LaInO3 [P21/m] by r²SCAN -> phonon cut-off frequency ν_max 654 cm⁻¹, ωLO,max at Γ 654 cm⁻¹, mean vibrational frequency 287 cm⁻¹, first-moment Debye temperature 550 K, largest phonon DOS gap 0 cm⁻¹, energy of zero-point lattice vibrations 53.3 meV/atom
monoclinic FeBrO2 [P2/c, #13] by r2SCAN+U (remark: has imaginary modes; may be too low, without LO-TO splitting) -> phonon cut-off frequency ν_max 576 cm⁻¹
half-Heusler LuNiBi by r²SCAN (remark: may be too low, without LO-TO splitting) -> phonon cut-off frequency ν_max 190 cm⁻¹
rhombohedral Na8UO6 [R-3, #148] by r2SCAN+rVV10 (remark: may be too low, without LO-TO splitting) -> phonon cut-off frequency ν_max 603 cm⁻¹
tetragonal Sc4SiSe3 [I4/mmm, #139] by r²SCAN -> phonon cut-off frequency ν_max 369 cm⁻¹, mean vibrational frequency 188 cm⁻¹, first-moment Debye temperature 361 K, largest phonon DOS gap 53 cm⁻¹, energy of zero-point lattice vibrations 35.0 meV/atom, specific heat capacity at constant volume cV (T = 298 K) 0.416 J/g·K
hexagonal Nb3Te4 [P63/m, #176] by r2SCAN+rVV10 -> phonon cut-off frequency ν_max 247 cm⁻¹, mean vibrational frequency 147 cm⁻¹, first-moment Debye temperature 282 K, largest phonon DOS gap 0 cm⁻¹, energy of zero-point lattice vibrations 27.3 meV/atom, specific heat capacity at constant volume cV (T = 298 K) 0.211 J/g·K
trigonal LaHfSbO6 [P-31c, #163] by r²SCAN -> phonon cut-off frequency ν_max 683 cm⁻¹, ωLO,max at Γ 683 cm⁻¹, mean vibrational frequency 347 cm⁻¹, first-moment Debye temperature 665 K, largest phonon DOS gap 58 cm⁻¹, energy of zero-point lattice vibrations 64.5 meV/atom
monoclinic Cd2P3Cl [C2/c, #15] by r²SCAN -> phonon cut-off frequency ν_max 470 cm⁻¹, mean vibrational frequency 208 cm⁻¹, first-moment Debye temperature 400 K, largest phonon DOS gap 76 cm⁻¹, energy of zero-point lattice vibrations 38.7 meV/atom, specific heat capacity at constant volume cV (T = 298 K) 0.379 J/g·K
orthorhombic AgTa3O8 [Ibam, #72] by r²SCAN -> phonon cut-off frequency ν_max 890 cm⁻¹, mean vibrational frequency 363 cm⁻¹, first-moment Debye temperature 697 K, largest phonon DOS gap 0 cm⁻¹, energy of zero-point lattice vibrations 67.6 meV/atom, specific heat capacity at constant volume cV (T = 298 K) 0.290 J/g·K
orthorhombic Nb(S2)(P2S6) [Cmce, #64] by r2SCAN+rVV10 -> phonon cut-off frequency ν_max 639 cm⁻¹, mean vibrational frequency 283 cm⁻¹, first-moment Debye temperature 543 K, largest phonon DOS gap 106 cm⁻¹, energy of zero-point lattice vibrations 52.7 meV/atom, specific heat capacity at constant volume cV (T = 298 K) 0.555 J/g·K
Ag2SO3 [P21/c] by r²SCAN -> phonon cut-off frequency ν_max 1030 cm⁻¹, ωLO,max at Γ 1030 cm⁻¹, mean vibrational frequency 334 cm⁻¹, first-moment Debye temperature 641 K, largest phonon DOS gap 257 cm⁻¹, energy of zero-point lattice vibrations 62.1 meV/atom
Y6TeO12 [R-3] by r²SCAN -> phonon cut-off frequency ν_max 702 cm⁻¹, mean vibrational frequency 345 cm⁻¹, first-moment Debye temperature 661 K, largest phonon DOS gap 0 cm⁻¹, energy of zero-point lattice vibrations 64.1 meV/atom, specific heat capacity at constant volume cV (T = 298 K) 0.433 J/g·K
trigonal Ca2Ga2O2Se3 [P-3m1, #164] by r2SCAN+rVV10 (remark: may be too low, without LO-TO splitting) -> phonon cut-off frequency ν_max 759 cm⁻¹
orthorhombic selenious anhydride [P212121, #19] by r2SCAN+rVV10 -> phonon cut-off frequency ν_max 975 cm⁻¹, ωLO,max at Γ 975 cm⁻¹, mean vibrational frequency 359 cm⁻¹, first-moment Debye temperature 689 K, largest phonon DOS gap 169 cm⁻¹, energy of zero-point lattice vibrations 66.8 meV/atom
open-framework elemental silicon (Si24) by r²SCAN -> phonon cut-off frequency ν_max 529 cm⁻¹, mean vibrational frequency 333 cm⁻¹, first-moment Debye temperature 640 K, largest phonon DOS gap 0 cm⁻¹, energy of zero-point lattice vibrations 62.0 meV/atom, specific heat capacity at constant volume cV (T = 298 K) 0.704 J/g·K; vs experimental value: Si (diamond, Fd-3m): Debye temperature = 645 K (300 K)
trigonal K3ScSb2O6 [P-3m1, #164] by r²SCAN -> phonon cut-off frequency ν_max 804 cm⁻¹, mean vibrational frequency 272 cm⁻¹, first-moment Debye temperature 522 K, largest phonon DOS gap 210 cm⁻¹, energy of zero-point lattice vibrations 50.6 meV/atom, specific heat capacity at constant volume cV (T = 298 K) 0.502 J/g·K
BaZn(BO3)F [P-6] by r²SCAN -> phonon cut-off frequency ν_max 1348 cm⁻¹, ωLO,max at Γ 1348 cm⁻¹, mean vibrational frequency 407 cm⁻¹, first-moment Debye temperature 780 K, largest phonon DOS gap 301 cm⁻¹, energy of zero-point lattice vibrations 75.7 meV/atom
cubic AgCr4SnSe8 [F-43m, #216] by r²SCAN -> phonon cut-off frequency ν_max 277 cm⁻¹, mean vibrational frequency 161 cm⁻¹, first-moment Debye temperature 309 K, largest phonon DOS gap 8 cm⁻¹, energy of zero-point lattice vibrations 30.0 meV/atom, specific heat capacity at constant volume cV (T = 298 K) 0.309 J/g·K
monoclinic Zn2GeF8 [C2/m, #12] by r²SCAN -> phonon cut-off frequency ν_max 676 cm⁻¹, ωLO,max at Γ 676 cm⁻¹, mean vibrational frequency 298 cm⁻¹, first-moment Debye temperature 572 K, largest phonon DOS gap 29 cm⁻¹, energy of zero-point lattice vibrations 55.5 meV/atom
cubic CaCu3Fe2Sb2O12 [Pn-3, #201] by r2SCAN+U -> phonon cut-off frequency ν_max 706 cm⁻¹, mean vibrational frequency 358 cm⁻¹, first-moment Debye temperature 687 K, largest phonon DOS gap 40 cm⁻¹, energy of zero-point lattice vibrations 66.6 meV/atom, specific heat capacity at constant volume cV (T = 298 K) 0.491 J/g·K
orthorhombic Cu2SiSe2S [Cmc21, #36] by r²SCAN -> phonon cut-off frequency ν_max 464 cm⁻¹, ωLO,max at Γ 464 cm⁻¹, mean vibrational frequency 197 cm⁻¹, first-moment Debye temperature 379 K, largest phonon DOS gap 67 cm⁻¹, energy of zero-point lattice vibrations 36.7 meV/atom
monoclinic CaCoN3 [C2/m, #12] by r²SCAN -> phonon cut-off frequency ν_max 1968 cm⁻¹, mean vibrational frequency 429 cm⁻¹, first-moment Debye temperature 823 K, largest phonon DOS gap 1086 cm⁻¹, energy of zero-point lattice vibrations 79.7 meV/atom, specific heat capacity at constant volume cV (T = 298 K) 0.656 J/g·K
monoclinic In2Sn2S5 [C2/m, #12] by r2SCAN+rVV10 (remark: may be too low, without LO-TO splitting) -> phonon cut-off frequency ν_max 359 cm⁻¹
monoclinic scandium metaphosphate [Cc, #9] by r²SCAN -> phonon cut-off frequency ν_max 1336 cm⁻¹, ωLO,max at Γ 1336 cm⁻¹, mean vibrational frequency 537 cm⁻¹, first-moment Debye temperature 1030 K, largest phonon DOS gap 168 cm⁻¹, energy of zero-point lattice vibrations 99.8 meV/atom
tetragonal MgCd2ZnTe4 [I-4, #82] by r2SCAN+rVV10 -> phonon cut-off frequency ν_max 274 cm⁻¹, ωLO,max at Γ 274 cm⁻¹, mean vibrational frequency 123 cm⁻¹, first-moment Debye temperature 236 K, largest phonon DOS gap 65 cm⁻¹, energy of zero-point lattice vibrations 22.8 meV/atom
rhombohedral SrHgO2 [R-3m, #166] by r²SCAN -> phonon cut-off frequency ν_max 723 cm⁻¹, ωLO,max at Γ 721 cm⁻¹, mean vibrational frequency 248 cm⁻¹, first-moment Debye temperature 475 K, largest phonon DOS gap 249 cm⁻¹, energy of zero-point lattice vibrations 46.1 meV/atom
rhombohedral Nb3Si(PO4)6 [R3, #146] by r²SCAN (remark: has imaginary modes; may be too low, without LO-TO splitting) -> phonon cut-off frequency ν_max 1312 cm⁻¹
2H-tungsten(IV) sulfide [P63/mmc, #194] by r2SCAN+rVV10 -> phonon cut-off frequency ν_max 444 cm⁻¹, mean vibrational frequency 284 cm⁻¹, first-moment Debye temperature 545 K, largest phonon DOS gap 110 cm⁻¹, energy of zero-point lattice vibrations 52.9 meV/atom, specific heat capacity at constant volume cV (T = 298 K) 0.254 J/g·K; vs experimental value: WS2 (2M (monoclinic, 1T' layers), C2/m): Debye temperature = 206.7 K (powder, calorimetric, heat capacity)
pyrochlore praseodymium stannate by r²SCAN -> phonon cut-off frequency ν_max 714 cm⁻¹, mean vibrational frequency 334 cm⁻¹, first-moment Debye temperature 640 K, largest phonon DOS gap 30 cm⁻¹, energy of zero-point lattice vibrations 62.1 meV/atom, specific heat capacity at constant volume cV (T = 298 K) 0.342 J/g·K
monoclinic ScTi2O5 [Cc, #9] by r2SCAN+U -> phonon cut-off frequency ν_max 816 cm⁻¹, ωLO,max at Γ 816 cm⁻¹, mean vibrational frequency 377 cm⁻¹, first-moment Debye temperature 723 K, largest phonon DOS gap 0 cm⁻¹, energy of zero-point lattice vibrations 70.1 meV/atom
perovskite cupric selenite [Pnma, #62] by r²SCAN -> phonon cut-off frequency ν_max 832 cm⁻¹, ωLO,max at Γ 832 cm⁻¹, mean vibrational frequency 351 cm⁻¹, first-moment Debye temperature 674 K, largest phonon DOS gap 72 cm⁻¹, energy of zero-point lattice vibrations 65.3 meV/atom
weberite-type Y3TaO7 [C2221, #20] by r²SCAN -> phonon cut-off frequency ν_max 894 cm⁻¹, ωLO,max at Γ 894 cm⁻¹, mean vibrational frequency 335 cm⁻¹, first-moment Debye temperature 642 K, largest phonon DOS gap 41 cm⁻¹, energy of zero-point lattice vibrations 62.2 meV/atom